DFT results

DFT-PBEsol run on Sm2O3 (C2/m) finished: volume per atom = 15 Å³ per atom [lab value: volume = 14.97 Å³/atom (diffraction)]
MS2 run on MnSO4 (Cmcm) (remark: in its own antiferromagnetic order) finished: magnetic moment per atom = 0.0 μB per atom
vdW-DF-cx run on Hf2SnC MAX phase finished: elastic constant C33 = 264 GPa, elastic constant C44 = 107 GPa, elastic constant C66 = 94.3 GPa
vdW-DF3-opt2 run on orthorhombic Ba2YInTe5 (Cmc21) finished: lattice parameter along the a axis = 4.542 angstrom, b-axis lattice constant = 20.105 angstrom, lattice constant c = 14.069 angstrom [lab value: a = 4.514, b = 20.087, c = 14.093 Å (153 K, X-ray diffraction, on the paper's own axes)]
r2SCAN0 run on FeSi-type CrSi finished: lattice parameter along the a axis = 4.665 angstrom [lab value: a = 4.629 Å (B20 (FeSi type), X-ray diffraction)]
r2SCAN+D4 run on 413 MAX phase AlTi4N3 (remark: without LO-TO splitting) finished: highest optical phonon frequency at Γ = 620 cm⁻¹ [lab value: highest zone-centre phonon = 592 cm⁻¹ (300 K, Raman scattering)]
B3LYP run on monoclinic TiS3 (P21/m) (remark: it relaxed far from the starting structure) finished: calculated smallest direct gap = 1.56 eV [lab value: band gap = 1.3 eV]
rVV10 run on Cs2MgGe3Se8 (P212121) finished: E_form = -0.7 eV/atom
HSE06 with spin-orbit coupling run on tetragonal TlSe (I4/mcm), on the r2SCAN+rVV10 structure finished: calculated energy gap = 0.4 eV [lab value: band gap = 0.74 eV (298 K)]
r2SCAN+D3 run on rutile CrO2 (P42/mnm) finished: E_form = -2.2 eV/atom [lab value: formation enthalpy = -599 kJ/mol (298 K, thermochemical tables)]
DFT-r2SCAN run on CaWO4 (I41/a) finished: volume per atom = 13 Å³ per atom [lab value: volume = 13.03 Å³/atom (diffraction)]
revPBE+D3 run on zinc blende CuBr finished: volume per atom = 22 Å³ per atom [lab value: volume = 23.03 Å³/atom (diffraction)]